Simulation summary

Ba$_2$CuO$_2$F in R$\bar{3}$m was studied in PET-OMAD-S (machine-learned potential), where its lowest optical-branch frequency at the BZ center (negative for an imaginary mode) equals 45.57 1/cm.

AlAsSiSe in P3m1 (ε_[11$\bar{2}$0] = +1%, uniaxial) was studied in optB88-vdW, where its computed lowest direct band-gap energy E$_{dir}$ equals 1.092 eV.

Ca2CdIBr5 in Cm (+1.2% uniaxial strain along [010]) was studied in HSE06+D3(BJ), where its lowest optical-branch frequency at the BZ center (negative for an imaginary mode) equals 30.54 1/cm.

SnSiO$_4$ in I$\bar{4}$ was studied in LDA+U, where its average volume per atom equals 15.9 Å3/atom.

Within vdW-DF-cx, HfMoSe3Te in P3m1 is found to have an E$_{form}$ of -0.75 eV atom⁻¹.

ScCo$_4$Zn in F$\bar{4}$3m (ε_[111] = +4.5%, uniaxial) was studied in MS-B86bl, where its net spin moment equals 0.88 μ_B/atom.

Within HSE06, Cu$_2$InCoSe$_4$ in I$\bar{4}$2m is found to have a N(E) within ~0.2 eV of E$_F$ of 0.262 states/eV per atom, a DOS spin polarization near E$_F$ of 95.90 % and a maximum local spin moment of 2.526 μB.

Within MACE-MPA-0 (machine-learned potential), ScMnNiPt in F$\bar{4}$3m (remark: without LO-TO splitting) is found to have a top zone-centre optical mode of 241 1/cm.

Measurements on unstrained FeCo2Ga (Fm-3m) find a volume of 11.80 Å³/atom (diffraction). Within r2SCAN, FeCo$_2$Ga in Fm$\bar{3}$m (ε_[111] = +0.75%, uniaxial) is found to have an average volume per atom of 11.4 Å3/atom.

Within PBE0, K$_2$CdCl$_2$Br$_2$ in I4/mmm is found to have a K$_0$ of 20 GPa.

W$_3$TaRh$_2$ in Fmm2 was studied in WC, where its N(E) within ~0.2 eV of E$_F$ equals 0.957 states/eV per atom.

Within r2SCAN0, Li$_4$BaN$_2$ in I4$_1$/amd is found to have a computed lowest direct band-gap energy E$_{dir}$ of 2.854 eV.

Within r2SCAN, TiCo$_2$Ge in I4/mmm is found to have a N(E) within ~0.4 eV of E$_F$ of 0.214 states/eV per atom, a DOS spin polarization near E$_F$ of 93.36 % and a maximum local spin moment of 1.187 μB.

Within G0W0+BSE, magnesium cyanamide in R$\bar{3}$m (ε_[0001] = +1%, uniaxial) is found to have a binding energy E$_{bind}$ of the lowest momentum-direct exciton of 1.552 eV and a refractive index at λ = 589 nm from the Bethe–Salpeter equation of 1.813.

Within HSE06, ZnAl4Sb4S in R3m (+2.25% shear strain between [0001] and [1-100]) is found to have a computed lowest direct band-gap energy E$_{dir}$ of 1.083 eV, a strain energy of 1.194 meV atom⁻¹ and a τ$_{shear}$ of 0.609 GPa.

Within B3LYP, RbNa2CuSe2 in I4mm is found to have a computed lowest direct band-gap energy E$_{dir}$ of 3.577 eV and a median of the optical transition energies of 6.829 eV.